Cd replacing Zn in Zn6CuPtBa2 (space group R-3m) (1 in 18) was studied in r2SCAN, where its unit-cell parameter a equals 6.630 Å, its lattice parameter c equals 17.37 Å, its average distance from the dopant site to its 6 nearest neighbors equals 2.870 Å and its change in average atomic volume equals 1.335 %.

InMgBa4 (space group P4/mmm) was studied in N12, where its volume equals 47 A^3/atom.

Within PBEsol, ordered Ta0.5Nb0.5Ru (space group P4/mmm) is found to have a density of states within about 0.4 eV of the Fermi energy of 1.040 states/eV per atom and a ΔE_mix vs. P4/mmm TaRu and P4/mmm NbRu of 0.096 meV/atom.

Within HSE06, Al2GaN2P (space group P1) is found to have a theoretical width of the largest electronic gap close to E_F of 0.583 eV and a theoretical highest occupied to lowest unoccupied eigenvalue gap of 0.583 eV.

Within HSEsol, Mo6W3NbTa2(001) (space group Immm) (20.1 Å film) is found to have a theoretical E_gap of 0.0 eV.

Within r2SCAN, AgTaSe3 (space group Cmcm) is found to have a theoretical E_gap of 0.0 eV.

Within r2SCAN, Sn substituting for Co in L12 TiCo3 (space group Pm-3m) (1 in 24) (remark: doubtful: the cells may differ in a second way, such as a distortion that only some of them made, so their differences needn't come from the stated change) is found to have a density of states within about 0.4 eV of the Fermi energy of 0.686 states/eV per atom, a spin polarization near E_F of -75.44 %, a net spin magnetisation per cell of 18.34 Bohr magnetons and a maximum atom-resolved spin moment of 1.736 Bohr magnetons.

Pd replacing Au in AuPtTi6 (space group Pm-3) (1 in 4) was studied in SG4 (remark: doubtful: it includes the strain energy of another functional's geometry), where its substitutional energy equals 0.1 eV.

Within rev-vdW-DF2, TiNb2CN2 (space group I4/mmm) is found to have a density of states within about 0.2 eV of the Fermi energy of 0.351 states/eV per atom.

In experiments on Mn2O3 (Pbca), the ordered moment is 3.1 μB (for Mn, 2 K, neutron powder diffraction). Within LDA, bixbyite Mn2O3 (space group Ia-3) is found to have a maximum atom-resolved spin moment of 3.986 Bohr magnetons.

Within r2SCAN, Pt substituting for Pd in Sr2PdNiAs4 (space group Pm) (1 in 4) is found to have a density of states within about 0.4 eV of the Fermi energy of 0.383 states/eV per atom.

NiMg2Te3 (space group P6322) was studied in r2SCAN (remark: not the ground state; doubtful: the cell and its end members may not have kept one structure), where its ΔE_mix vs. P63/mmc MgTe and P63/mmc NiTe equals 184.1 meV/atom.

A (11-20)-cut slab of ordered In0.5Ga0.5P0.75As0.25 (about 10 Å thick (on the ordered crystal's own axes), with Sb for the outermost As) was studied in HISS, where its theoretical E_gap equals 2.1 eV.

Ge substituting for Sn in AgCu4Sn (space group F-43m) (1 in 4) was studied in SOGGA, where its density of states within about 0.4 eV of the Fermi energy equals 0.368 states/eV per atom.

Mn2La3N5(100) (space group Immm) (7.2 Å film) was studied in HSE06 (remark: not the ground state; doubtful: it includes the strain energy of another functional's geometry), where its surface energy γ equals 1.3 J m-2.

Sr2Pd4BiSb (space group C2/c) was studied in PET-OMat-S (machine-learned potential), where its polycrystalline shear wave velocity equals 1.481 km/s and its θ_D from the mean sound velocity equals 169.6 K.

Within r²SCAN+D3(BJ), the (100) surface of RbKSb2S4 (space group C2) (15.2 Å film) is found to have an E_vac − E_VBM of 4.5 eV.

Within optPBE-vdW, Nb9Pd26Au (space group I4/mmm) is found to have a density of states within about 0.4 eV of the Fermi energy of 0.530 states/eV per atom.

Within PBEsol, Zn replacing Ge (7-fold site) in Al6PtY2Ge4 (space group R-3m) (1 in 16) (remark: doubtful) is found to have a density of states within about 0.4 eV of the Fermi energy of 0.246 states/eV per atom.

H replacing O (site 2 of 4) in TiYSi2O7 (space group C2) (14.3% H) was studied in evGW0@r²SCAN, where its theoretical width of the largest electronic gap close to E_F equals 4.131 eV and its theoretical highest occupied to lowest unoccupied eigenvalue gap equals 2.651 eV.

HfNiGe (space group F-43m) was studied in PBEsol, where its bulk modulus equals 158 GPa.

ZnPd2Sc3 (space group P4/mmm) was studied in PBEsol, where its density of states within about 0.2 eV of the Fermi energy equals 0.678 states/eV per atom.

GaZn2AgO4(100) (space group I-42m) (9.6 Å film) was studied in PBEsol, where its E_vac − E_VBM equals 6.8 eV.

Within vdW-DF, TiZr2Si2 (space group P4/mbm) is found to have a density of states within about 0.4 eV of the Fermi energy of 0.861 states/eV per atom.

Within PBEsol, Cl substituting for Se (4-fold site) in CaY2Se4 (space group Imma) (1 in 32) (remark: doubtful) is found to have a substitutional energy of -0.8 eV.

Within r²SCAN-L, BiGaNi2Hf2(100) (space group I-42d) (8.5 Å film) (remark: doubtful: it includes the strain energy of another functional's geometry) is found to have a surface energy γ of 1.7 J m-2.

Zn3As2O8 (space group P-1) was studied in DD-r²SCANH, where its theoretical E_gap equals 5.6 eV.

Within r2SCAN, In replacing Ga (2-fold site) in Ga5Fe (space group I4/mcm) (1 in 20) is found to have a density of states within about 0.4 eV of the Fermi energy of 0.399 states/eV per atom.

A (100)-cut slab of PbAu2Y2 (about 8 Å thick) was studied in rev-vdW-DF2, where its electron work function equals 3.8 eV.

Within v2-sregTM, the (010) surface of Pd6Ag5Bi (space group Cmmm) (18.7 Å film) is found to have a theoretical E_gap of 0.0 eV.

Within r2SCAN, Si substituting for Ge (next to 5 Ge, 2 Mo and 3 Ti) in TiMo2Ge6 (space group C222) (1 in 24) is found to have a unit-cell parameter a of 4.888 Å, a unit-cell parameter b of 8.415 Å, a lattice parameter c of 6.648 Å, an average distance from the dopant site to its 10 nearest neighbors of 2.709 Å and a change in average atomic volume of -0.472 %.

Within r2SCAN, Nb2Ta2Ti(110) (space group C2/m) (13.0 Å film) is found to have a theoretical E_gap of 0.0 eV.